When AuScTe2 (#122) is calculated with PET-MAD-S 1.6+D3(BJ) (machine-learned potential), the formation energy per atom is -0.68 eV atom⁻¹.
When magnesium boron nitride (#194) (+1.5% biaxial strain in (0001), no Poisson relaxation) is calculated with DFT (PBEsol), the E(ε) − E(0) is 3.943 meV atom⁻¹ and the mean in-plane stress σ∥ (positive = tensile) is 3.432 GPa.
Experimentally, ScNi2Sn (Fm-3m) has a volume of 15.10 Å³/atom (diffraction). We ran LAK on Heusler ScNi2Sn (#225) and found that its V/N is 15.7 Å^3/atom.
We ran TASK on CsCuS (#194) and found that its hole effective mass mh* harmonically averaged over directions is 0.413 m0.
In experiments on unstrained MnCo2Ge (L21, Fm-3m), the saturation moment per atom is 1.28 μB (spontaneous magnetisation at 4.2 or 5 K). We ran rev-vdW-DF2+SOC on Heusler MnCo2Ge (+0.8% [111] uniaxial strain) and found that its total magnetic moment per atom is 1.25 Bohr magnetons per atom.
We ran TPSS on YWN3 (#161) (-2% [11-20] uniaxial strain) and found that its calculated band-gap energy is 1.56 eV.
We ran DFT (r2SCAN) on LaPd4Au (Cmmm) (on the lattice of LaPd4Cu) and found that its electronic density of states near the Fermi level (within about 0.2 eV) is 0.482 states/eV per atom, its isotropically averaged Drude plasma energy is 4.101 eV and its product of resistivity and electron mean free path, averaged over directions is 16.05 10⁻¹⁶ Ω m².
When Sr3Y4O9 (#146) is calculated with hybrid DFT (HSE06), the calculated direct gap Eg,dir is 5.227 eV.
We ran DFT (PBEsol) on SrCd2Si2 (I4/mmm) and found that its intrinsic resistivity at 300 K is 31.8 μΩ-cm.
We ran DFT (PBEsol) on TlZnF3 (#221) and found that its V/N is 13.9 Å^3/atom.
When NaLuSe2 (#166) is calculated with hybrid DFT (HSE06), the calculated band-gap energy is 2.79 eV.
We ran DFT (r2SCAN) on VMo (#35) and found that its intrinsic resistivity at 300 K is 9.9 μΩ-cm.
When YAgSeS (#156) (+0.5% biaxial strain parallel to (0001)) is calculated with DFT (r2SCAN), the εzz (z normal to the (0001) plane) is -0.472 %.
We ran hybrid DFT (HSE06) on GaAl2B2N5 (#8) (+1.8% shear deformation between [001] and [010]) and found that its calculated band-gap energy is 4.27 eV.
We ran DFT (r2SCAN) on ordered Mg0.75Cd0.25Se (#215) and found that its V/N is 26.8 Å^3/atom.
When ordered Cs0.75Rb0.25Br0.75I0.25 (#38) is calculated with AM05 (remark: doubtful), the hole effective mass mh* harmonically averaged over directions is 2.101 m0.
When In2Al2N3P (#8) (+1% [001] uniaxial strain) is calculated with DFT (r2SCAN), the min. optical phonon freq. at Γ (imag. as negative) is 91.21 cm⁻¹.
When TiIn3 (#139) is calculated with DFT (PBEsol), the C13 is 47.28 GPa, the C33 is 144.2 GPa, the C44 is 45.63 GPa, the ν (Hill average) is 0.263, the speed of sound (longitudinal, polycrystalline) is 4.314 km s⁻¹ and the transverse elastic wave velocity in the polycrystal is 2.446 km s⁻¹.
When BaScSe2F (#123) (in the BaScS2F lattice) is calculated with mTASK, the calculated direct gap Eg,dir is 2.205 eV.
When Mn2CoAl (#216) (+1% [001] uniaxial strain, lateral dimensions fixed) is calculated with mBJ, the maximum site-projected spin moment is 3.323 Bohr magnetons.
We ran DFT-LDA on V4Cr3Fe (C2) (remark: doubtful: it includes the strain energy of another functional's geometry) and found that its mixing enthalpy with respect to Imma VCr and Imma VFe is -56.45 meV atom⁻¹.
When ordered HfS1.5Se0.5 (#12) is calculated with HISS, the calculated direct gap Eg,dir is 1.972 eV.
When TiHfGe (#129) is calculated with r2SCAN+rVV10, the V/N is 18.1 Å^3/atom.
We ran PET-OMAD-S (machine-learned potential) on ZrWGe2Si2 (C2/m) and found that its bulk modulus B0 is 144 GPa.
We ran GLLB-SC on PbCdSe2 (#166) (+2% [0001] uniaxial strain) and found that its calculated direct gap Eg,dir is 1.422 eV.
When YGa (#63) is calculated with r2SCAN+SOC, the calculated band-gap energy is 0.00 eV.
When Cd3Mg3S4Se2 (P3m1) is calculated with N12-SX, the calculated direct gap Eg,dir is 2.907 eV.
When YInSb2S8 (#12) is calculated with HSE06+D3(BJ), the V/N is 22.4 Å^3/atom.
When tin disulfide (#33) is calculated with DFT (PBEsol), the V/N is 27.3 Å^3/atom.
We ran r2SCAN+D3(BJ) on RaIn2Br6 (#146) (remark: doubtful) and found that its hole effective mass mh* harmonically averaged over directions is 2.845 m0.
When TiAuZnAl (Pmmm) is calculated with hybrid DFT (HSE06), the formation energy per atom is -0.38 eV atom⁻¹.
When Cu2AlSi2 (#164) is calculated with OFR2, the formation energy per atom is 0.12 eV atom⁻¹.